## RuNi₃ in I4/mmm
AM05 results
atomic volume: 11 Å^3/atom

## InTe in Fm3̄m
MS2 results
atomic volume: 29 Å^3/atom
measured: volume 29.22 Å³/atom (diffraction)